First-principles data

formula	symmetry	theory	minimum spin-conserving direct band gap (HSE06+G0W0) [eV]	splitting between majority- and minority-spin conduction band edges in HSE06-based G0W0 [eV]	E_g (G0W0/HSE06) [eV]	VBM exchange splitting ΔE_ex (G₀W₀/HSE06) [eV]	experiment
Li1 O2 V1	#12	G0W0@HSE06	3.25	0.00	2.78	0.00	-
Co3 F8	#65	G0W0@HSE06	5.02	3.36	3.70	1.23	-
cubic SrMnO3	-	G0W0@HSE06	2.52	0.00	2.52	0.00	SrMnO3 (4H hexagonal perovskite, P63/mmc): band gap 2.5 eV (film, UV-Vis transmission)
β-Mn2V2O7	-	G0W0@HSE06	2.66	0.24	2.64	2.00	band gap 1.75 eV (beta, monoclinic thortveitite-like, powder, UV-vis diffuse reflectance)